First-principles data

crystal; symmetry; case; experimental value; method; result
mercury(II) metavanadate; C2/m; -; -; r2SCAN+D4, harmonic; "softest optical mode frequency at the Γ point (r2SCAN, negative for an unstable mode) 80 cm^-1; frequency of the top phonon branch at Γ at the r2SCAN level, ignoring LO-TO splitting 954 cm^-1; r2SCAN minimum phonon frequency ω_min over cell-doubling modes (< 0 if imaginary) 37 cm^-1; r2SCAN imaginary soft-mode frequency (most negative value, 0 if none) 0 cm^-1; highest frequency in the r²SCAN phonon dispersion 997 cm^-1; mean vibrational frequency from the r²SCAN functional 383 cm^-1"
TmRh3B2; P6/mmm; -; -; r2SCAN, harmonic; "softest optical mode frequency at the Γ point (r2SCAN, negative for an unstable mode) 76 cm^-1; frequency of the top phonon branch at Γ at the r2SCAN level, ignoring LO-TO splitting 605 cm^-1; r2SCAN minimum phonon frequency ω_min over cell-doubling modes (< 0 if imaginary) 41 cm^-1; r2SCAN imaginary soft-mode frequency (most negative value, 0 if none) 0 cm^-1; highest frequency in the r²SCAN phonon dispersion 693 cm^-1; mean vibrational frequency from the r²SCAN functional 242 cm^-1"
ordered ZnGe₀.₅Si₀.₅N₂; Pc; element: Ge; -; r2SCAN+rVV10, harmonic; "softest optical mode frequency at the Γ point (r2SCAN, negative for an unstable mode) 136 cm^-1; frequency of the top phonon branch at Γ at the r2SCAN level, ignoring LO-TO splitting 886 cm^-1; r2SCAN minimum phonon frequency ω_min over cell-doubling modes (< 0 if imaginary) 107 cm^-1; r2SCAN imaginary soft-mode frequency (most negative value, 0 if none) 0 cm^-1; highest frequency in the r²SCAN phonon dispersion 948 cm^-1; mean vibrational frequency from the r²SCAN functional 461 cm^-1"
copper aluminum oxide; R-3m; -; highest zone-centre phonon = 767.2 cm⁻¹ (rhombohedral delafossite, Raman spectroscopy); r2SCAN, harmonic; "softest optical mode frequency at the Γ point (r2SCAN, negative for an unstable mode) -119 cm^-1; frequency of the top phonon branch at Γ at the r2SCAN level, ignoring LO-TO splitting 639 cm^-1; r2SCAN minimum phonon frequency ω_min over cell-doubling modes (< 0 if imaginary) -97 cm^-1; r2SCAN imaginary soft-mode frequency (most negative value, 0 if none) -119 cm^-1; highest frequency in the r²SCAN phonon dispersion 788 cm^-1"
LaAu3In4; P4/mmm; element: La; -; r2SCAN, harmonic; "softest optical mode frequency at the Γ point (r2SCAN, negative for an unstable mode) 32 cm^-1; frequency of the top phonon branch at Γ at the r2SCAN level, ignoring LO-TO splitting 156 cm^-1; r2SCAN minimum phonon frequency ω_min over cell-doubling modes (< 0 if imaginary) 21 cm^-1; r2SCAN imaginary soft-mode frequency (most negative value, 0 if none) 0 cm^-1; highest frequency in the r²SCAN phonon dispersion 176 cm^-1; mean vibrational frequency from the r²SCAN functional 94 cm^-1"
Li₇Na₂As₃; I4/mmm; -; -; r2SCAN, harmonic; "softest optical mode frequency at the Γ point (r2SCAN, negative for an unstable mode) 45 cm^-1; frequency of the top phonon branch at Γ at the r2SCAN level, ignoring LO-TO splitting 435 cm^-1; r2SCAN minimum phonon frequency ω_min over cell-doubling modes (< 0 if imaginary) 33 cm^-1; r2SCAN imaginary soft-mode frequency (most negative value, 0 if none) 0 cm^-1; highest frequency in the r²SCAN phonon dispersion 444 cm^-1; mean vibrational frequency from the r²SCAN functional 236 cm^-1"
NaAcTe2; R-3m; element: Na; -; r2SCAN, harmonic; "softest optical mode frequency at the Γ point (r2SCAN, negative for an unstable mode) 84 cm^-1; frequency of the top phonon branch at Γ at the r2SCAN level, ignoring LO-TO splitting 140 cm^-1; r2SCAN minimum phonon frequency ω_min over cell-doubling modes (< 0 if imaginary) 24 cm^-1; r2SCAN imaginary soft-mode frequency (most negative value, 0 if none) 0 cm^-1; highest frequency in the r²SCAN phonon dispersion 160 cm^-1; mean vibrational frequency from the r²SCAN functional 89 cm^-1"
Li3CuO2; R-3m; -; -; r2SCAN, harmonic; "softest optical mode frequency at the Γ point (r2SCAN, negative for an unstable mode) 215 cm^-1; frequency of the top phonon branch at Γ at the r2SCAN level, ignoring LO-TO splitting 644 cm^-1; r2SCAN minimum phonon frequency ω_min over cell-doubling modes (< 0 if imaginary) -114 cm^-1; r2SCAN imaginary soft-mode frequency (most negative value, 0 if none) -114 cm^-1; highest frequency in the r²SCAN phonon dispersion 709 cm^-1"